TlSc3 (Pm-3m)
functional: r²SCAN
total magnetic moment per atom: 0.48 Bohr magnetons per atom

Cd2MgS3 (Cmc21)
functional: r2SCAN+rVV10
bulk modulus: 62 GPa

Mg2IrSi (P63/mmc)
functional: LDA
theoretical density: 6.96 g cm⁻³
energy relative to competing phases: -73 meV atom⁻¹
N(EF): 0.20 per eV per atom

Cu9NaSi3 (C2/m), (001)-oriented surface
functional: r²SCAN
adsorption energy of intact CH4 (r²SCAN): -0.12 eV

TaAlCaO5 (C2/c)
functional: HSE06
total magnetic moment per atom: 0.00 Bohr magnetons per atom

epsilon-Cu3Sn (Pmmn)
functional: PBEsol
mean specific surface energy of the Wulff polyhedron: 1.112 J m-2
surface area fraction of the dominant form on the equilibrium crystal shape: 26 %
equilibrium morphology flatness: 1.03
elongation of the equilibrium morphology: 1.1
particle sphericity from the Wulff construction: 0.94
energy of formation of a 5 nm nanocrystal: 0.111 eV/atom

Ni5YB2 (Immm)
functional: r²SCAN
total magnetic moment per atom: 0.00 Bohr magnetons per atom

NiMg2Sc2 (I4/mmm), (105)-oriented surface, NSP calculation
functional: r2SCAN+rVV10
workfunction: 3.65 eV

Lu2SrO4 (Cmcm)
functional: r²SCAN
total magnetic moment per atom: 0.00 Bohr magnetons per atom

MgMn2(PO4)2 (P21/c), (100) surface, on: cation
functional: r2SCAN+U
adsorption energy for H2O bound to a cationic metal or metalloid centre: -1.18 eV
adsorption energy for NH3 bound to a cationic metal or metalloid centre: -1.31 eV
cation-site adsorption energy of H2O relative to that of NH3: 0.13 eV

ZnFeRhO4 (Imma)
functional: r2SCAN+U
bulk modulus: 193 GPa

AlScCO (R-3m)
functional: r²SCAN
average volume per atom: 11.6 Å^3/atom
experiment: volume 11.55 Å³/atom (293 K, diffraction)

Nb5B6 (Cmmm), (010)-oriented surface
functional: r²SCAN
remark: on the first side of (010), nearest to Nb
r²SCAN barrier height Eb for dissociative chemisorption of gaseous H2: 0.004 eV

La3Co4Si4 (I-43m), (100) surface
functional: r²SCAN
γ_surf: 1.61 J m-2

TeSeO4 (Ima2)
functional: r²SCAN
average volume per atom: 15.7 Å^3/atom
experiment: TeSeO4 (P1): volume 15.14 Å³/atom (diffraction)

MgCu2SiSe3S (Cm), N_Se defect
functional: the study of a defect (r2SCAN, against HSE06's band edges, with one trapped carrier's self-interaction removed)
defect formation energy (DFE) with EF at the center of the band gap, under defect-favoring growth conditions: 2.14 eV

Cu2MgBa2 (R-3m), (0001)-oriented surface
functional: RPBE
Ead of O using RPBE: -2.13 eV
adsorption energy of CO calculated with the RPBE functional: -0.67 eV
ΔE(*O) − ΔE(*CO) (GGA-RPBE): -1.46 eV

Rb3AsS4 (Pnma)
functional: r²SCAN
theoretical density: 3.04 g cm⁻³
energy relative to competing phases: -68 meV atom⁻¹
atomisation energy per atom: 3.16 eV/atom

InZnPS (R3m)
functional: r²SCAN
shear modulus of elasticity: 32 GPa
Young's modulus: 84 GPa

HfFeAl (Cmcm)
functional: r²SCAN
theoretical density: 9.21 g cm⁻³
energy relative to competing phases: 17 meV atom⁻¹
atomisation energy per atom: 5.26 eV/atom
N(EF): 0.55 per eV per atom

AlInMgO4 (Cmcm), (201)-oriented surface
functional: r²SCAN
γ_surf: 1.48 J m-2

orthorhombic perovskite CrScO3
functional: r2SCAN+U+rVV10
hole effective mass in the lightest direction: 3.45 m₀
mh* along the heaviest direction: 7.57 m₀
energy separation between the VBM and the opposite-spin valence band edge: 0.00 eV
energy separation to the next band at the valence band maximum: 0.21 eV

1:2 ordered perovskite Nb2MgBa3O9
functional: r²SCAN
average volume per atom: 13.7 Å^3/atom
experiment: volume 13.64 Å³/atom (diffraction)

Fe7Hf2 (C2/m)
functional: r²SCAN
total magnetic moment per atom: 1.74 Bohr magnetons per atom